[DFT (PBE)] wurtzite cadmium sulfide in P6_3mc: average volume per atom = 26.2 A^3/atom [measured: volume = 25.12 Å³/atom (diffraction)]
[r2SCAN meta-GGA] ordered Cd0.5Zn0.5S in P3m1, under biaxial strain of -3% in the (0001) plane: average volume per atom = 21.5 A^3/atom